Computed values

crystal & space group & system & experiment & functional & remark & result \\
\hline
α-quartz SiO$_2$ & - & neutral O interstitial ($\mathrm{O_{i}}$), supercell size: 27 atoms, chemical potential limit: O-rich & - & RPBE & doubtful: it includes the strain energy of another functional's geometry & formation energy 2.54 eV \\
CsCl-type CoSi & Pm-3m & Ru dopant on a Co site ($\mathrm{Ru_{Co}}$), 1 of 16 replaced & - & DFT-PBEsol & - & largest spin moment on one atom 0.700 μB \\
Ba3NAs & Pm-3m & Te substituting for As, 12.5% Te & - & DFT-r2SCAN & - & lattice constant a 5.419 Å; mean distance from the doped site to its 12 nearest neighbours 3.924 Å; change in volume per atom 0.350 % \\
Ge1 Si5 & P-1 & - & - & DFT-PBE & - & calculated widest gap near the Fermi level 0.581 eV; calculated gap between filled and empty levels 0.581 eV \\
Si1 Te1 Zr1 & P4/nmm & - & a = 3.7, c = 9.51 Å & DFT-PBEsol & - & lattice constant a 3.698 Å; lattice constant c 9.124 Å \\
Ge6 Nb1 Ta2 & C222 & - & - & DFT-PBEsol & - & volume 15.8 Å³/atom \\
Li6 Nb2 O6 Ta1 & P-31m & - & - & DFT-PBEsol & - & density 6.295 g/cm³; mean distance to the nearest neighbour 1.904 Å; lattice constant a 5.090 Å; lattice constant c 5.931 Å; mean distance from Ta to its 6 nearest neighbours 2.280 Å; mean distance from Nb to its 6 nearest neighbours 2.302 Å \\
N2 Si1 Zn1 & P3m1 & - & - & PW91 & - & mean electron effective mass 0.24 m_e \\
MgZrN2 & R-3m & (10-10) surface, 4.7 Å film & - & DFT-PBE & - & surface energy 2.35 J/m2 \\
berndtite (SnS$_2$) & P-3m1 & two-dimensional (2D) nanosheet, 2-layer-thick film & - & PBE+D3 & - & mean electron effective mass 0.38 m_e \\
beta-Ga$_2$O$_3$ & - & (001) surface plane, 5.6 Å thick & - & DFT-r2SCAN & - & surface energy 0.93 J/m2 \\
Mn1 O4 V1 & Pmn2$_1$ & (100) surface plane, 8.6 Å thick & - & WC & - & ionization energy 5.56 eV \\
BaIn4Si3 & P4/mmm & neutral In vacancy, 32-atom cell, from the pure elements & - & PET-MAD-S 1.6 (machine-learned potential) & doubtful: it relaxed to a cell whose proportions differ from the given one's by over 8% & formation energy -0.33 eV \\
Ba1 Cd1 Fe2 O6 Sr2 & Cm & - & - & vdW-DF-cx & - & volume 14.5 Å³/atom \\
GeSb2Se2Te2 & R3m & neutral Ge-on-Se antisite (next to 3 Sb), 28-atom cell, from the pure elements & - & MACE-MPA-0 (machine-learned potential) & doubtful: it includes the strain energy of another functional's geometry & formation energy 0.90 eV \\
As1 Ga1 P1 Tl1 & Pmm2 & -0.75% (001) epitaxial strain, {001} in tetragonal indexing & - & DFT-r2SCAN & - & calculated gap between filled and empty levels 0.000 eV \\
Sn2SSe3 & P21/m & sheet, 1 layer & - & PBEsol+D3(BJ) & - & calculated smallest direct gap 0.920 eV \\
rutile GeO2 & P42/mnm & (100) surface, 6.6 Å film & bulk GeO2 (rutile, P42/mnm): band gap 4.68 eV & DFT-PBEsol & - & calculated band gap 2.29 eV \\
Br6 Mg1 Sn2 & P-31m & (10-10) surface plane, 6.2 Å thick & - & DFT-PBEsol & - & surface energy 0.19 J/m2 \\
Mo1 Se1 Te3 W1 & Pm & - & - & r2SCAN+rVV10 & doubtful & hole mass (harmonic mean over directions) 1.345 m_e \\
C1 Nb1 & F-43m & (110) surface plane, 6.8 Å thick & C1 Nb1 (Fm-3m): work function 3.8 eV & DFT-PBE & - & work function 3.93 eV \\
As1 In6 P3 Sb2 & P3m1 & neutral Sb antisite on the In site ($\mathrm{Sb_{In}}$) (site 6 of 6), supercell size: 36 atoms, reference: pure elements & - & DFT-PBE & doubtful & formation energy 1.54 eV \\
Hf1 S4 Sn1 & P-3m1 & neutral S antisite on the Sn site ($\mathrm{S_{Sn}}$), supercell size: 24 atoms, reference: pure elements & - & DFT-PBE & doubtful: it includes the strain energy of another functional's geometry & formation energy 2.48 eV \\
Ga4Se3S & - & sheet & - & DFT-HSE06 & doubtful & electron affinity 3.43 eV \\
orthorhombic perovskite BaTiO$_3$ & - & ε$_{biaxial}$ = +1%, strain plane (001) & unstrained BaTiO3 (P4mm): band gap 3.1 eV (bulk) & DFT-HSE06 & - & calculated widest gap near the Fermi level 3.506 eV; calculated gap between filled and empty levels 3.506 eV \\
Cd3 Hg3 S1 Se5 & P3m1 & - & - & PBE0 & - & calculated widest gap near the Fermi level 1.223 eV; calculated gap between filled and empty levels 1.223 eV \\
Al1 In2 N5 Sc2 & Imm2 & (010) surface plane, 9.2 Å thick & - & AM05 & doubtful: it includes the strain energy of another functional's geometry & surface energy 1.04 J/m2 \\
F8 Mg1 Zn3 & Immm & - & - & SevenNet-l3i5 (machine-learned potential) & - & bulk modulus 96 GPa \\
LiNbO3-type LiTaO$_3$ & - & (11-20) surface plane, 5.1 Å thick & - & DFT-PBE & - & electron affinity 2.50 eV \\
BaMg2Sb2 & P-3m1 & (10-11) surface, 14.9 Å film & - & HSE06+D3(BJ) & - & electron affinity 3.62 eV \\
LaAu & Cmcm & (010) surface, 22.7 Å film & - & PW91 & doubtful: it includes the strain energy of another functional's geometry & surface energy 0.70 J/m2 \\
NaCl-type TlI & - & (001) surface plane, 10.7 Å thick & TlI (Cmcm): ionisation energy 5.6 eV (p-type) & revPBE & - & ionization energy 5.42 eV \\